DFT results

Measurements on CsLu7S11 (Cmce) find a = 15.228, b = 13.357, c = 18.777 Å (293 K, diffraction, on the paper's own axes).
Task: estimate the HSE06 hybrid DFT result for CsLu7S11 (Cmce).
Answer: lattice parameter a 15.344 Å, unit-cell edge length b 13.429 Å and c-axis lattice parameter 18.906 Å

When CdTe (F-43m) is measured, the band gap is 1.5 eV (bulk).
Task: estimate the DD-r²SCANH with spin-orbit coupling result for zinc-blende CdTe (F-43m) (on the r2SCAN+rVV10 structure).
Answer: calculated E_g (direct) 1.59 eV

In experiments on KSbSe2 (P-1), the volume is 30.48 Å³/atom (diffraction).
Task: estimate the r2SCAN meta-GGA result for KSbSe2 (P-1).
Answer: volume per atom 31.6 Å^3/atom

Experiment gives ZnIn2Te4 (I-4) a band gap of 1.4 eV (roughly, a direct gap, at an unstated temperature, by optical absorption).
Task: estimate the DD-RSH-CAM with spin-orbit coupling result for tetragonal ZnIn2Te4 (I-4, tetragonal) (after r2SCAN+rVV10 structural relaxation).
Answer: calculated bandgap energy 1.67 eV

When GaSb (F-43m) is measured, the formation enthalpy is -41.9 kJ/mol.
Task: estimate the optB88-vdW result for zinc blende GaSb.
Answer: E_f -0.15 eV atom⁻¹

Measurements on Ca3WO6 (P21/c) find a volume of 12.91 Å³/atom (diffraction).
Q: What does BEEF-vdW give for monoclinic Ca3WO6 (P2_1/c, monoclinic)?
A: The volume per atom is 13.3 Å^3/atom.

When Na2ZnGe2Se6 (I4/mcm) is measured, a = 7.757, c = 18.734 Å (293 K, diffraction).
Task: estimate the DFT (PBE) result for Na2ZnGe2Se6 (I4/mcm).
Answer: lattice parameter a 7.993 Å and c-axis lattice parameter 19.084 Å

When V3Ge (Pm-3n) is measured, the C44 is 70.3 GPa (300 K).
Q: What does BEEF-vdW give for Cr3Si-type V3Ge?
A: The elastic modulus C33 is 254 GPa, the elastic modulus C44 is 49.3 GPa and the elastic modulus C66 is 49.3 GPa.

In experiments on CdTeO3 (phase not stated), the band gap is 3.9 eV (direct).
Task: estimate the PBE0 result for beta-CdTeO3 (Pnma, orthorhombic).
Answer: calculated bandgap energy 4.56 eV

Q: What does BEEF-vdW give for La3Ni (Pnma)?
A: The net magnetization is 0.00 μB/atom.

As measured, Ti2InC (P63/mmc) has a bulk modulus of 148 GPa (MAX phase).
Q: What does r²SCAN, Reuss's bound at 300 K give for Ti2InC MAX phase?
A: The B_0 is 132 GPa.

Experimentally, CdGeAs2 (I-42d) has a band gap of 0.57 eV.
Q: What does MS2 give for chalcopyrite CdGeAs2?
A: The calculated E_g (direct) is 0.20 eV.